* BaBiBrMg (No. 164): r2SCAN+rVV10 magnetic moment 0.00 μB per atom
* C₂PdY (No. 38), NSP calculation: DFT (r2SCAN) volume 13.7 Å³ per atom
* La2Be2TiO7 (P-421m): DFT (r2SCAN) magnetic moment 0.00 μB per atom
* BiInO3 (Pnma): HSE06+D3 volume 13.3 Å³ per atom; vs expt.: volume 13.99 Å³/atom (diffraction)
* ClKO₄Os (No. 216): derived from G0W0 from HSE06 widening of HSE06's gap by G0W0 1.92 eV
* Cs₃IPt (No. 221): hybrid DFT (HSE06) calculated band gap 0.80 eV
* ZrH (Pm-3): DFT (PBEsol) magnetic moment 0.00 μB per atom
* Mn7Rh3 (I41md): DFT (r2SCAN) calculated band gap 0.00 eV
* MoO₃Sc (No. 161): DFT (r2SCAN) formation energy -2.75 eV per atom
* Cl₇K₃Mn₂ (No. 139): r2SCAN+U calculated band gap 4.71 eV
* AuBr₄Cu (No. 157): r2SCAN+D4 magnetic moment 0.00 μB per atom
* CrOsP (Pnma): DFT (r2SCAN) volume 13.6 Å³ per atom
* O₅Se₆Sn₄Sr₃ (No. 8): hybrid DFT (HSE06) calculated band gap 2.39 eV
* AuKNa₂O₂ (No. 58): r2SCAN+rVV10 volume 17.5 Å³ per atom; vs expt.: volume 18.71 Å³/atom (diffraction)
* Sr2FeCuP2F2 (Pccm): DFT (r2SCAN) formation energy -2.08 eV per atom
* CsCuTe₃Zr (No. 63): DFT (PBE) volume 33.4 Å³ per atom
* Al₅Cu₃Y₄ (No. 10): DFT (r2SCAN) volume 18.8 Å³ per atom
* LaMg2Ag (R-3m): DFT (r2SCAN) formation energy -0.19 eV per atom
* LiMoO₄Tl (No. 173): DFT (r2SCAN) magnetic moment 0.00 μB per atom
* Al₄NpPt₁₅ (No. 65): DFT (r2SCAN) volume 15.4 Å³ per atom
* CoNi (P63/mmc): DFT (r2SCAN) formation energy 0.02 eV per atom
* N₃Sr₃Tc (No. 176), double counting: fixed, kelvin: 600: PBEsol+DMFT at 600 K with a fixed double counting magnetic ions' share of the states at the poorer edge of the gap by DMFT, taken as 0 if there is no gap or a wide band sets it 0.0 %
* TlCu(SO4)2 (P-3): DFT (r2SCAN) density 4.67 g/cm³, energy above competing phases 43 meV/atom, cohesive energy 4.11 eV/atom
* S₄V₅ (No. 87): PBEsol+DMFT at 600 K with a fixed double counting magnetic ions' share of the states at the poorer edge of the gap by DMFT, taken as 0 if there is no gap or a wide band sets it 0.0 %